compound, symmetry, case, theory, remark, result, lab value
AsB4N3, Pmm2, -, DFT (LDA), -, electronic density of states near the Fermi level (within about 0.2 eV) 0.058 states/eV per atom, -
Ag2CaGeO4, I-42m, -, DFT-PBEsol, -, frequency of the lowest Γ-point optical mode (negative values denote imaginary frequencies) 29.02 cm^-1, -
rock-salt aluminium arsenide, -, -, DFT-PBEsol, -, lattice constant a 5.251 Å; density 4.675 g/cm3; mean nearest-neighbour (NN) spacing 2.626 Å; minimum distance from As to its nearest neighbors 2.626 Å; longest As–X distance (X = first-shell neighbor) 2.626 Å, "AlAs (zincblende, F-43m): density = 3.76 g/cm³ (calculated from lattice parameter)"
BaSrTi2O6, I4mm, -, DFT-PBEsol, -, mean atomic volume 12.3 Å³/atom, -
Al3AsBiSb, P3m1, -, DFT-r2SCAN, -, E_form -0.24 eV per atom, -
Hg3SeTe5Zn3, P3m1, -, DFT-PBE, doubtful: it includes the strain energy of another functional's geometry, E_form -0.31 eV per atom, -
Nb2CN, P-3m1, "+2% biaxial strain in the (0001) plane, other dimensions held", DFT-PBEsol, without LO-TO splitting, highest optical phonon frequency at Γ 696 cm^-1, -
ScLaBiAlO6, R3, -, SevenNet-l3i5 (machine-learned potential), -, frequency of the lowest Γ-point optical mode (negative values denote imaginary frequencies) 90.14 cm^-1, -
InAl3PAs3, Cm, -, HSE06@PBE, -, computed energy gap 2.05 eV, -
Co2ZrSi2, I4/mmm, -1% biaxial strain in the (001) plane, SevenNet-l3i5 (machine-learned potential), -, mean atomic volume 13.4 Å³/atom, -
hexagonal rhenium diboride, -, -, DFT (LDA), -, electronic density of states near the Fermi level (within about 0.2 eV) 0.209 states/eV per atom, -
FeSe, Cmme, +2.4% biaxial strain in the (001) plane, rev-vdW-DF2, -, mean atomic volume 18.8 Å³/atom, "unstrained FeSe (P4/nmm): volume = 19.68 Å³/atom (293 K, diffraction)"
Al2TeS, Fmmm, -, DFT (LDA), doubtful: it includes the strain energy of another functional's geometry, E_form -0.39 eV per atom, -
Ge3P4, P63/m, -, DFT-PBE, -, bulk modulus 49 GPa, -
Mn2CoSn, F-43m, -, DFT (LDA), -, electronic density of states near the Fermi level (within about 0.2 eV) 1.526 states/eV per atom; mean Fermi velocity ⟨vF⟩ 1.865 10⁵ m/s; spin polarisation in the vicinity of the Fermi level -52.28 %; maximum spin magnetic moment on a single atom 2.979 μ_B, -
Ag2Mg3S4, P-43m, -, DFT-PBEsol, -, harmonic average of the effective mass of holes over crystal directions 0.311 m_0; Voigt–Reuss–Hill shear modulus 16.99 GPa; aggregate Young's modulus Y (VRH) 46.47 GPa; C11 78.02 GPa; C12 48.51 GPa, -
WN2, P63/mmc, +1.2% uniaxial strain along [0001], DFT-PBE, -, mean atomic volume 9.7 Å³/atom, unstrained WN2 (R-3m): volume = 13.18 Å³/atom (diffraction)
Nb2O5 (niobia), Pmmn, -, DFT-PBE, -, mean atomic volume 14.3 Å³/atom, Nb2O5 (C2/c): volume = 11.91 Å³/atom (diffraction)
ordered CdS0.5Se0.5, P3m1, -, PET-OMat-S (machine-learned potential), -, mean atomic volume 28.0 Å³/atom, -
As4Cr2Ge3, P63/mmc, -, DFT-PBE, -, E_form 0.20 eV per atom, -
WMoS2Se2, P3m1, +1% biaxial strain in the (0001) plane, DFT (LDA), "doubtful: the k-points may have missed a band edge, or a crossing of bands", computed energy gap 0.65 eV, "WMoS2Se2 (alloy, P63/mmc): optical gap = 1.74 eV (nanostructure, UV-Vis absorbance)"
Ga3SSe2, -, "two-dimensional structure, +3% biaxial strain in its plane", HSE06@PBE, -, computed Eg (direct) 2.166 eV, -
CsCl-type RuTi, -, "+1.6% biaxial strain in the (110) plane, other dimensions held", DFT-r2SCAN, -, electronic density of states near the Fermi level (within about 0.2 eV) 0.240 states/eV per atom; mean Fermi velocity ⟨vF⟩ 6.422 10⁵ m/s; strain-induced change in total energy 11.62 meV atom⁻¹; direction-averaged in-plane stress σip (positive for tension) 7.777 GPa, -
ZnTe (zinc telluride), -, +1.6% uniaxial strain along [001], RPBE, -, mean atomic volume 30.7 Å³/atom, unstrained ZnTe (F-43m): volume = 28.22 Å³/atom (diffraction)